* Cr3 Sn2 V3 in R32, 1/1 superlattice: HSE06 calculated band gap 0.0 eV
* Co1 Mn1 Ru4 Sb2 in P4/mmm, 1/1 superlattice: PET-OMat-S (machine-learned potential) c$_{44}$ 92.94 GPa, Poisson's ratio ν$_H$ in the Hill approximation 0.318, longitudinal sound speed in the polycrystalline material 5.103 km s⁻¹, polycrystalline shear wave velocity 2.636 km s⁻¹, Debye characteristic temperature from elastic data 356.1 K
* Co8 Fe2 Nb1 W1 in P$\bar{4}$m2, 2/2 superlattice: PBEsol DOS within ~0.4 eV of E$_F$ 1.297 states/eV per atom, spin polarisation near the Fermi level -50.22 %, largest single-site spin moment (m$_{max}$) 2.619 μB
* Cu2 S1 Sn1 Te2 in Imm2: SG4 (remark: doubtful: it includes the strain energy of another functional's geometry) formation energy per atom -0.1 eV atom⁻¹
* Ga1 Ni1 Sc1 in Imma: HISS DOS within ~0.4 eV of E$_F$ 0.403 states/eV per atom
* La6 Lu1 O2 Y1 in P4/mmm, 1/1 superlattice: r²SCAN+D3(BJ)-ATM atomic volume 27 Å^3/atom
* Cu2 Hf2 P2 Si1 Sn1 in P$\bar{4}$m2: PET-MAD-S 1.6 (machine-learned potential) c$_{44}$ 67.39 GPa, Poisson's ratio ν$_H$ in the Hill approximation 0.262, longitudinal sound speed in the polycrystalline material 5.027 km s⁻¹, polycrystalline shear wave velocity 2.856 km s⁻¹, Debye characteristic temperature from elastic data 375.2 K
* Al2 La1 O6 Y1 in P4/mmm, 2/2 superlattice: DSH calculated band gap 5.5 eV
* Hg2 In1 Li1 S2 Se2 in C2, 1/1 superlattice: MACE-MPA-0 (machine-learned potential) formation energy per atom -0.5 eV atom⁻¹
* M'-gadolinium tantalate: PBEsol atomic volume 12 Å^3/atom; vs lab value: volume = 12.61 Å³/atom (diffraction)
* Cr1 Mg1 N2 in P6$_3$/mmc: LDA (remark: doubtful: it includes the strain energy of another functional's geometry) formation energy per atom -1.1 eV atom⁻¹
* Zr2Fe in I4/mmm: RPA@PBEsol (remark: doubtful: it includes the strain energy of another functional's geometry) formation energy per atom -0.1 eV atom⁻¹